DFT results

We ran r2SCAN on Cr7Ge in Pm-3 and found that its density of states within about 0.2 eV of the Fermi level is 0.755 states/eV per atom.
We ran WC on InRuMg2 in P6_3/mmc and found that its density of states within about 0.2 eV of the Fermi level is 0.520 states/eV per atom.
We ran r2SCAN on Ni3HfSi4 in Pm and found that its density of states within about 0.2 eV of the Fermi level is 0.372 states/eV per atom.
We ran PBEsol on Cd5TiSc4 in P4/mmm (-0.5% biaxial strain parallel to (110)) and found that its density of states within about 0.2 eV of the Fermi level is 1.098 states/eV per atom, its spin polarisation near the Fermi level is -2.71 %, its largest spin moment on one atom is 0.387 μB, its energy relative to the unstrained cell is 0.560 meV/atom and its mean in-plane stress, positive in tension is -0.866 GPa.
When WTa6 in I4/mmm is calculated with r2SCAN+rVV10, the density of states within about 0.2 eV of the Fermi level is 1.127 states/eV per atom.
When In2Au2Sb in P-3m1 (+1% biaxial strain parallel to (0001)) is calculated with vdW-DF3-opt1 (remark: doubtful), the density of states within about 0.2 eV of the Fermi level is 0.406 states/eV per atom.
When CsCl-type AlFe is calculated with LDA, the density of states within about 0.2 eV of the Fermi level is 1.190 states/eV per atom, the mean Fermi velocity is 3.090 10⁵ m/s, the spin polarisation near the Fermi level is -55.39 % and the largest spin moment on one atom is 0.611 μB. As measured, it has an ordered moment of 0 μB (for Fe).
We ran HISS on Cu3Sn in I4/mmm and found that its density of states within about 0.2 eV of the Fermi level is 0.159 states/eV per atom and its mean Fermi velocity is 12.66 10⁵ m/s.
We ran HISS on Ti5WZn2 in I4/mmm and found that its density of states within about 0.2 eV of the Fermi level is 0.638 states/eV per atom.
We ran r2SCAN+rVV10 on Pt3Co in P4/nmm and found that its density of states within about 0.2 eV of the Fermi level is 1.227 states/eV per atom and its spin polarisation near the Fermi level is -31.34 %.
When Pb3Si2C3 in Fmm2 is calculated with OFR2, the density of states within about 0.2 eV of the Fermi level is 0.539 states/eV per atom.
When Ag3Cd in P6_3/mmc ((0001) biaxial strain, ε∥ = +1.5%, ε⊥ = 0) is calculated with MVS, the density of states within about 0.2 eV of the Fermi level is 0.252 states/eV per atom.
We ran r2SCAN+D3(BJ) on V2FeS6 in C2/m (remark: doubtful) and found that its density of states within about 0.2 eV of the Fermi level is 0.328 states/eV per atom.
When ZrNiBi in Cmcm is calculated with revTPSS, the density of states within about 0.2 eV of the Fermi level is 0.598 states/eV per atom.
When Nb2Co2In in P4/mbm (+3% uniaxial strain along [100], other dimensions held) is calculated with r2SCAN, the density of states within about 0.2 eV of the Fermi level is 0.762 states/eV per atom, the energy relative to the unstrained cell is 10.48 meV/atom and the uniaxial stress, positive in tension is 7.322 GPa.
We ran PBEsol on MgCu3 in Pm-3m and found that its density of states within about 0.2 eV of the Fermi level is 0.310 states/eV per atom, its shear modulus (Hill average) is 46.02 GPa, its Young's modulus (Hill average) is 121.5 GPa, its elastic constant C11 is 143.2 GPa, its elastic constant C12 is 97.31 GPa and its elastic constant C44 is 73.16 GPa.
When AlW6Ta in R-3m is calculated with optB88-vdW, the density of states within about 0.2 eV of the Fermi level is 0.637 states/eV per atom.
We ran HSE06 on PdYbAs in P-62m (pressure: 4 GPa) (remark: doubtful: the pseudopotential, basis or grid may have caused an error) and found that its density of states within about 0.2 eV of the Fermi level is 0.343 states/eV per atom.
We ran rev-vdW-DF2 on Sn2WS5Se in Cm and found that its density of states within about 0.2 eV of the Fermi level is 0.239 states/eV per atom.
When Bi2SbS2 in C2/m is calculated with PBEsol, the density of states within about 0.2 eV of the Fermi level is 0.091 states/eV per atom.
We ran revTPSS on Al6WMo in C2/m and found that its density of states within about 0.2 eV of the Fermi level is 0.439 states/eV per atom and its largest spin moment on one atom is 0.427 μB.
We ran HSE06 on Cu4Au3Rh in I4/mmm and found that its density of states within about 0.2 eV of the Fermi level is 0.265 states/eV per atom, its shear modulus (Hill average) is 41.62 GPa, its Young's modulus (Hill average) is 114.4 GPa, its elastic constant C11 is 218.8 GPa, its elastic constant C12 is 97.61 GPa and its elastic constant C13 is 143.8 GPa.
We ran SCAN on Co4N in Pm-3m (at 16 GPa) and found that its density of states within about 0.2 eV of the Fermi level is 0.937 states/eV per atom, its spin polarisation near the Fermi level is -78.48 % and its largest spin moment on one atom is 2.038 μB. Measurements on Co4N (Pm-3m) find an ordered moment of 1.48 μB (film, for Co, 300 K, XMCD).
We ran MS-B86bl on GaV2C in P6_3/mmc and found that its density of states within about 0.2 eV of the Fermi level is 0.570 states/eV per atom.
We ran WC on InAs in Fm-3m (lattice fixed to that of InSb) and found that its density of states within about 0.2 eV of the Fermi level is 0.777 states/eV per atom and its mean Fermi velocity is 7.297 10⁵ m/s.
When RuO2 in P4_2/mnm is calculated with r2SCAN, the density of states within about 0.2 eV of the Fermi level is 0.510 states/eV per atom.
We ran optB86b-vdW on CoPt7 in Fm-3m (lattice fixed to that of Ru7Co) and found that its density of states within about 0.2 eV of the Fermi level is 1.307 states/eV per atom, its spin polarisation near the Fermi level is -22.25 % and its largest spin moment on one atom is 1.891 μB.
We ran v2-sregTM on GaAlNBi in Pmn2_1 ((010) biaxial strain, ε∥ = +3.6%, ε⊥ = 0) and found that its density of states within about 0.2 eV of the Fermi level is 0.308 states/eV per atom.
We ran PBEsol on MnS in Fm-3m (remark: not the ground state) and found that its density of states within about 0.2 eV of the Fermi level is 0.611 states/eV per atom, its mean Fermi velocity is 5.753 10⁵ m/s, its spin polarisation near the Fermi level is -20.20 %, its shear modulus (Hill average) is 46.18 GPa, its Young's modulus (Hill average) is 110.7 GPa and its elastic constant C11 is 153.8 GPa. When MnS (Fm-3m) is measured, the C11 is 143 GPa (NaCl structure).
We ran r2SCAN on Pt3Ni4Cu in I4/mmm (at 15 GPa) and found that its density of states within about 0.2 eV of the Fermi level is 1.085 states/eV per atom, its spin polarisation near the Fermi level is -69.26 % and its largest spin moment on one atom is 0.803 μB.
We ran HSE06 on Cu3Pt2Co in Pmmm (+1.5% biaxial strain parallel to (001)) and found that its density of states within about 0.2 eV of the Fermi level is 0.272 states/eV per atom, its spin polarisation near the Fermi level is -13.82 % and its largest spin moment on one atom is 2.421 μB.
When Pt2MnSc in P4/mmm (-3.6% biaxial strain parallel to (001)) is calculated with TM, the density of states within about 0.2 eV of the Fermi level is 0.397 states/eV per atom, the mean Fermi velocity is 4.833 10⁵ m/s, the spin polarisation near the Fermi level is -66.83 % and the largest spin moment on one atom is 3.524 μB.